Simulation summary

| crystal | symmetry | functional | B$_0$ (RPA) [GPa] | measured |
|---|---|---|---|---|
| NiRh$_2$Pd$_2$CdZn$_4$ | P4/mmm | the RPA on the bulk modulus (on r2SCAN's orbitals) | 164 | - |
| TaAu2 | I4/mmm | the RPA on the bulk modulus (on r2SCAN's orbitals) | 197 | - |
| Ti4MoNi3 | P4/mmm | the RPA on the bulk modulus (on r2SCAN's orbitals) | 159 | - |
| anatase-type ZrO$_2$ | - | the RPA on the bulk modulus (on r2SCAN's orbitals) | 185 | ZrO2 (P21/c): bulk modulus = 187 GPa (single crystal, average of single-crystal elastic constants from Brillouin scattering) |
| LiZnScN2 | P3m1 | the RPA on the bulk modulus (on r2SCAN's orbitals) | 174 | - |
| BeWN2 | R3m | the RPA on the bulk modulus (on r2SCAN's orbitals) | 308 | - |
| ordered Ta$_{0.5}$Nb$_{0.5}$O$_2$ | I4$_1$md | the RPA on the bulk modulus (on r2SCAN's orbitals) | 279 | - |
| TaNbOs8 | C2 | the RPA on the bulk modulus (on r2SCAN's orbitals) | 364 | - |
| ZrRh$_4$Ir | P4/mmm | the RPA on the bulk modulus (on r2SCAN's orbitals) | 253 | - |
| RuCuZn2 | Cmcm | the RPA on the bulk modulus (on r2SCAN's orbitals) | 152 | - |
| TcRu3 | P63/mmc | the RPA on the bulk modulus (on r2SCAN's orbitals) | 326 | - |
| Zr$_2$Re$_3$Zn | P6$_3$/mmc | the RPA on the bulk modulus (on r2SCAN's orbitals) | 214 | - |
| calcite-type AlBO$_3$ | - | the RPA on the bulk modulus (on r2SCAN's orbitals) | 220 | bulk modulus = 207.2 GPa (synchrotron powder XRD in a diamond anvil cell at room temperature) |